{"compound": "intermetallic V6WFe", "space_group": "P4/mmm", "method": "PBEsol", "average volume per atom [Å^3/atom]": 12.9}
{"compound": "WOBr2I2", "space_group": "P1", "method": "r2SCAN+rVV10", "energy difference ΔE with respect to the C2/m ordered configuration [meV/atom]": 6.198}
{"compound": "strontium metaniobate", "space_group": "Pmma", "method": "M06-SX", "calculated direct gap E_g,dir [eV]": 4.578, "median optical transition energy [eV]": 8.810, "experimental value": "SrNb2O6 (P21/c): band gap = 4.18 eV (powder, UV-vis diffuse reflectance absorption edge)"}
{"compound": "FeCo2Ni9", "space_group": "P4/mmm", "system": "at 4 GPa", "method": "LDA", "average volume per atom [Å^3/atom]": 10.0}
{"compound": "Ta3NbRu4", "space_group": "I4/mmm", "system": "-0.8% uniaxial strain along [110]", "method": "r2SCAN", "lattice parameter a [Å]": 4.296, "c-axis length [Å]": 13.70, "calculated density [g/cm3]": 13.66, "⟨d_NN⟩ [Å]": 2.711, "shortest Ta nearest-neighbour distance [Å]": 2.674, "distance from tantalum to the furthest atom in its first coordination sphere [Å]": 3.421}
{"compound": "indium aluminum sulfide (InAlS2)", "space_group": "C2/c", "method": "PBEsol", "calculated electronic band gap [eV]": 0.37}
{"compound": "dichromium boride", "space_group": "Fddd", "system": "biaxially strained by +3.6% in the (001) plane", "method": "SevenNet-l3i5 (machine-learned potential)", "average volume per atom [Å^3/atom]": 9.9, "experimental value": "unstrained Cr2B (I4/mcm): volume = 9.67 Å³/atom (diffraction)"}
{"compound": "Zn3Sn2Se2Te3", "space_group": "C2/m", "method": "PET-OMat-S (machine-learned potential)", "lowest optical phonon frequency at Γ (imaginary shown as negative) [cm⁻¹]": -64.99}
{"compound": "yttrium hafnium nitride (Y3HfN4)", "space_group": "Cmmm", "method": "MS-PBEl", "formation energy [eV per atom]": -1.71}
{"compound": "MoO3", "space_group": "P6/mmm", "method": "WC", "density of states within about 0.2 eV of the Fermi energy [states/eV per atom]": 0.169, "Fermi-surface average of v_F [10⁵ m/s]": 6.249}
{"compound": "Ca2Pd6Ga", "space_group": "C2/m", "system": "+2% uniaxial strain along [100]", "method": "r2SCAN", "average volume per atom [Å^3/atom]": 18.2}
{"compound": "cadmium hexafluorozirconate", "space_group": "P-31c", "system": "biaxially strained by -1% in the (0001) plane", "method": "PET-MAD-S 1.6 (machine-learned potential)", "E_strain [meV/atom]": 0.273, "average in-plane normal stress (+ tensile, − compressive) [GPa]": -0.288}
{"compound": "Si5GeP8", "space_group": "Cc", "method": "PBEsol", "calculated electronic band gap [eV]": 0.53}
{"compound": "C2ClNO", "space_group": "P-1", "method": "PBEsol+D3(BJ)", "average volume per atom [Å^3/atom]": 15.2}
{"compound": "Y3PSb2", "space_group": "P-3m1", "system": "biaxially strained by +1.5% in the (0001) plane", "method": "r2SCAN", "density of states within about 0.2 eV of the Fermi energy [states/eV per atom]": 0.121, "E_strain [meV/atom]": 4.644, "average in-plane normal stress (+ tensile, − compressive) [GPa]": 1.738}
{"compound": "Ge6H22N2O6P2", "space_group": "P21/c", "method": "HSE06+D3(BJ)", "calculated electronic band gap [eV]": 4.75}